DFT results

Compound & Space group & Case & lab value & Theory & Result \\
\hline
ScCdPd$_{4}$ & F$\bar{4}$3m & constrained to the ScCdNi$_{4}$ lattice & - & HSE06 & D(E) averaged from about 0.2 eV below to about 0.2 eV above E$_{F}$ 0.265 states/eV per atom \\
Nb$_{4}$AsP$_{3}$ & Cm & - & - & SOGGA & calculated VBM–CBM gap 0.00 eV \\
Ga$_{4}$N$_{2}$PAs & P3m1 & - & - & GGA-PBEsol & formation enthalpy -0.18 eV per atom \\
Co$_{2}$C & Pnnm & uniaxially strained by +1.2% along [100] & - & LDA & calculated VBM–CBM gap 0.00 eV \\
La$_{2}$CoCuC & P4/mmm & - & - & GGA-PBEsol & elastic constant C$_{33}$ 295.9 GPa; elastic constant C$_{44}$ 20.40 GPa; directionally averaged bare plasma frequency 3.913 eV; in-plane Drude plasma frequency 3.550 eV; intraband plasma frequency ω$_{p}$ (E ∥ c) 4.552 eV; bulk resistivity × MFP, directional mean 16.11 10⁻¹⁶ Ω m² \\
FeB-type TiSi & Pnma & - & - & vdW-DF2 & lowest Γ-point phonon frequency excluding acoustic modes (imaginary reported as negative) 152.8 1/cm \\
PtS & P4$_{2}$/m & - & PtS (P42/mmc): volume 18.36 Å³/atom (diffraction) & PET-MAD-S 1.6 (machine-learned potential) & atomic volume 17.2 Å^3/atom \\
Al$_{3}$BP$_{4}$ & P$\bar{4}$m2 & - & - & MACE-MPA-0 (machine-learned potential) & atomic volume 18.4 Å^3/atom \\
MgZnO2 & Pmmn & - & - & r²SCAN & atomic volume 9.5 Å^3/atom \\
Ta$_{2}$WTiC$_{4}$ & Cmmm & - & - & optB88-vdW & D(E) averaged from about 0.2 eV below to about 0.2 eV above E$_{F}$ 0.326 states/eV per atom \\
SnGe$_{6}$Si & P3m1 & under 1.5 GPa & - & LDA & lowest Γ-point phonon frequency excluding acoustic modes (imaginary reported as negative) 44.47 1/cm \\
HfMo$_{2}$N & P4/nmm & - & - & HSE12s & calculated VBM–CBM gap 0.00 eV \\